DFT results

hexagonal La<sub>2</sub>O<sub>2</sub>S | HSE06 | length of lattice vector c 6.926 Å; vs observed: a = 4.052, c = 6.946 Å (hexagonal, powder, XRD Rietveld refinement)
YCl3 (C2/m) | r2SCAN | length of lattice vector c 6.554 Å; vs observed: a = 6.92, b = 11.94, c = 6.44 Å (diffraction, on the paper's own axes)
YFe3 (R-3m) | r2SCAN | length of lattice vector c 24.361 Å; vs observed: a = 5.133, c = 24.6 Å (PuNi3 type)
1T-ZrS<sub>2</sub> (P-3m1) | r2SCAN | length of lattice vector c 6.103 Å; vs observed: a = 3.661, c = 5.815 Å
Tl<sub>4</sub>CdI<sub>6</sub> (P4/mnc) | r2SCAN | length of lattice vector c 9.844 Å; vs observed: a = 9.232, c = 9.601 Å (293 K, diffraction)
AlB2-type TaB2 (P6/mmm) | PBEsol | length of lattice vector c 3.284 Å; vs observed: a = 3.088, c = 3.226 Å (hexagonal)
D024 ZrPd<sub>3</sub> (P6<sub>3</sub>/mmc) | PBE | length of lattice vector c 9.344 Å; vs observed: a = 5.612, c = 9.232 Å (D0_24)
1T-SnSe<sub>2</sub> | HSE06 | length of lattice vector c 7.081 Å; vs observed: c = 6.131 Å (CdI2 type (C6))
Zr<sub>5</sub>Pb<sub>3</sub> (P6<sub>3</sub>/mcm) | r2SCAN | length of lattice vector c 5.865 Å; vs observed: a = 8.529, c = 5.864 Å (D8_8)
CaMg<sub>2</sub>Bi<sub>2</sub> (P-3m1) | PBEsol | length of lattice vector c 7.578 Å; vs observed: a = 4.73, c = 7.68 Å (Al2CaSi2 type, X-ray diffraction)
2H-MoSe<sub>2</sub> (P6<sub>3</sub>/mmc) | r2SCAN | length of lattice vector c 13.652 Å; vs observed: a = 3.29, c = 12.89 Å (2H)
CaZnOS (P6<sub>3</sub>mc) | r2SCAN | length of lattice vector c 11.330 Å; vs observed: c = 11.401 Å (hexagonal)
CsGeI<sub>3</sub> (R3m) | r2SCAN | length of lattice vector c 10.842 Å; vs observed: a = 8.358, c = 10.61 Å (293 K, diffraction)
hausmannite (Mn<sub>3</sub>O<sub>4</sub>) | PBEsol | length of lattice vector c 9.312 Å; vs observed: c = 9.439 Å (tetragonal spinel)
huanzalaite (MgWO<sub>4</sub>) | PBE | length of lattice vector c 4.970 Å | beta 90.65 degrees; vs observed: a = 4.689, b = 5.675, c = 4.929 Å (on the paper's own axes)
D88 Zr<sub>5</sub>Si<sub>3</sub> | r2SCAN | length of lattice vector c 5.572 Å; vs observed: a = 7.89, c = 5.56 Å (D8_8)
tetragonal BaC<sub>2</sub> (I4/mmm) | r2SCAN | length of lattice vector c 7.244 Å; vs observed: c = 7.06 Å (barium carbide type)
D022 NbAl<sub>3</sub> (I4/mmm) | r2SCAN | length of lattice vector c 8.583 Å; vs observed: a = 3.845, c = 8.601 Å (diffraction)
MoSi2-type OsAl<sub>2</sub> | PBE | length of lattice vector c 8.342 Å; vs observed: a = 3.162, c = 8.302 Å (MoSi2 type)
graphite (C) (P6<sub>3</sub>/mmc) | r2SCAN | length of lattice vector c 7.065 Å; vs observed: a = 2.46, c = 6.73 Å (graphite)
Zn<sub>3</sub>In<sub>2</sub>S<sub>6</sub> (P3m1) | r2SCAN | length of lattice vector c 18.242 Å; vs observed: a = 3.87, c = 18.9 Å (diffraction)
In<sub>6</sub>S<sub>7</sub> (P2<sub>1</sub>/m) | r2SCAN | length of lattice vector c 17.384 Å | beta 101.99 degrees; vs observed: c = 17.166 Å (on the paper's own axes)
hexagonal VB<sub>2</sub> | PBEsol | length of lattice vector c 2.988 Å; vs observed: a = 3, c = 3.1 Å (hexagonal)
YAuGe (P6<sub>3</sub>mc) | r2SCAN | length of lattice vector c 7.412 Å; vs observed: a = 4.406, c = 7.301 Å (single crystal, 295 K, single-crystal X-ray diffraction)